First-principles data

| formula | symmetry | system | theory | remark | result | experiment |
|---|---|---|---|---|---|---|
| orthorhombic Mg2HgS2Te | Imm2 | - | PBEsol | - | volume 26.3 Å³/atom | - |
| tetragonal perovskite BTO | - | [110] axis strained uniaxially by +1.2% | LDA | - | theoretical band gap 1.80 eV | unstrained BaTiO3 (P4mm): band gap 3.55 eV (polycrystal, optical band gap) |
| trigonal In3Ga4BSb8 | P3m1 | [11-20] axis strained uniaxially by +1.2% | r²SCAN | - | energy relative to the unstrained cell 0.878 meV/atom; uniaxial stress, positive in tension 0.834 GPa | - |
| rhombohedral GaCuS2 | R-3m | - | r²SCAN | - | volume 19.2 Å³/atom | GaCuS2 (I-42d): volume 18.75 Å³/atom (diffraction) |
| trigonal ZrSiC2 | P3m1 | - | revTPSS | - | hole mass (harmonic mean over directions) 0.282 m_e | - |
| tetragonal Ga5N2AsSb2 | I-4m2 | - | PBEsol | - | volume 19.5 Å³/atom | - |
| tetragonal AuInTe2 | I-42d | - | PBEsol | - | volume 32.6 Å³/atom | - |
| CdAsP | C2 | - | PBEsol | - | formation energy -0.07 eV/atom | - |
| tetragonal gallium bismuthide | I4/m | - | r²SCAN | doubtful | density of states within about 0.2 eV of the Fermi level 0.468 states/eV per atom | - |
| rhombohedral H4GeNI3 | R3 | - | rev-vdW-DF2 | doubtful: it relaxed to a cell whose proportions differ from the given one's by over 8% | bulk modulus 11 GPa | - |
| tetragonal Hf8NiGe3 | P422 | under +1.5% shear between [100] and [001] | r²SCAN | - | mean distance to the nearest neighbour 2.716 Å; shortest distance from Hf to its first shell of neighbours 2.751 Å; longest distance from Hf to its first shell of neighbours 3.554 Å | - |
| L12 PtNi3 | Pm-3m | FM ordering | OFR2 | - | formation energy -0.07 eV/atom | - |